Task: estimate the r2SCAN+rVV10 result for V12AlSn3 (Pmmm) (remark: doubtful).
Answer: average DOS within approximately ±0.4 eV of the Fermi level 1.150 states/eV per atom

Task: estimate the PBE+U result for Ba₂RuCrO₆ (I4/mmm).
Answer: total magnetic moment per atom 0.0 Bohr magnetons per atom

Task: estimate the r2SCAN result for fcc Ni.
Answer: θD from the mean sound velocity 515.1 K
In experiments on Ni (Fm-3m), the Debye temperature is 441 K.

Q: What does PET-MAD-S 1.6 (machine-learned potential) give for NiAs-type SnCu (ε_[0001] = +1%, uniaxial)?
A: The average volume per atom is 19 Å^3/atom.
When unstrained SnCu (P63/mmc) is measured, the volume is 19.33 Å³/atom (diffraction).

Q: What does PW91 give for Sn₂Mg₃As₂O₂ (I4/mmm)?
A: The average DOS within approximately ±0.2 eV of the Fermi level is 0.050 states/eV per atom.

Q: What does PBEsol give for Ge₃S₂Se (P3̄m1)?
A: The average volume per atom is 20 Å^3/atom.

Q: What does GFN1-xTB (tight binding) give for InGaN₂ (P3m1) (ε_[112̄0] = -2%, uniaxial)?
A: The E_strain is 1.987 meV/atom and the tension-positive uniaxial stress is -2.138 GPa.

Q: What does PBE+U give for Mn₆O₇F₅ (Cm)?
A: The average volume per atom is 12 Å^3/atom.

Q: What does MACE-MPA-0 (machine-learned potential) give for Cd₄SeTe₃ (P4̄m2)?
A: The bulk modulus B0 is 34 GPa.

Task: estimate the LDA result for SrCaZr2O6 (I-42m).
Answer: average volume per atom 13 Å^3/atom

Task: estimate the MACE-MPA-0 (machine-learned potential) result for La₂AlGaO₆ (R3̄).
Answer: average volume per atom 12 Å^3/atom

Q: What does PBEsol give for Ti6GaAl5 (C2/m)?
A: The average DOS within approximately ±0.4 eV of the Fermi level is 0.859 states/eV per atom.

Q: What does LDA give for CaMgGe (F4̄3m)?
A: The Voigt-Reuss-Hill Poisson ratio ν_VRH is 0.220, the speed of sound (longitudinal, polycrystalline) is 5.433 km/s, the shear sound speed (polycrystalline) is 3.254 km/s and the θD from the mean sound velocity is 371.0 K.

Q: What does HSE06@PBE give for 2H-MoTe2 (P63/mmc) (at 1 GPa)?
A: The calculated VBM–CBM gap is 1.0 eV.
Experiment gives MoTe2 (P63/mmc) at ambient pressure a band gap of 1.0 eV (single crystal, resistivity versus temperature).

Task: estimate the PBE result for HfNiGe₂ (Pmc2₁) (+1% biaxial strain parallel to (001)).
Answer: average volume per atom 17 Å^3/atom

Q: What does PET-MAD-S 1.6 (machine-learned potential) give for wurtzite GaN (P63mc)?
A: The frequency of the lowest Γ-point optical mode (negative values denote imaginary frequencies) is 142.0 cm⁻¹.

Task: estimate the PBE result for TiNb₃Ru₄ (P4/mmm) (-1.2% biaxial strain parallel to (001)).
Answer: average volume per atom 15 Å^3/atom

Task: estimate the PBE result for Rb₂HfF₆ (P3̄m1).
Answer: electron effective mass 0.54 m_0

Q: What does GLLB-SC give for GeSiO₄ (P2₁)?
A: The calculated VBM–CBM gap is 8.0 eV.

Q: What does PBEsol give for K₂LiVS₄ (Fddd) (+2% biaxial strain parallel to (001))?
A: The average volume per atom is 26 Å^3/atom.

Q: What does PBEsol give for ZrSiO₄ (Cmmm) (using the ZrGeO₄ cell parameters)?
A: The directional harmonic mean hole mass ⟨1/mh*⟩⁻¹ is 1.754 m_0.

Q: What does PBE+D3 give for GaBNSb (P6̄m2) (remark: doubtful)?
A: The average DOS within approximately ±0.2 eV of the Fermi level is 0.026 states/eV per atom.

Task: estimate the PBEsol result for Pb₃C₂Ge (P6₃mc).
Answer: calculated VBM–CBM gap 0.0 eV

Task: estimate the r2SCAN result for Cd₆Se₅Te (Cm) (+2.25% biaxial strain parallel to (010)).
Answer: E_strain 6.203 meV/atom and average in-plane normal stress (+ tensile, − compressive) 1.604 GPa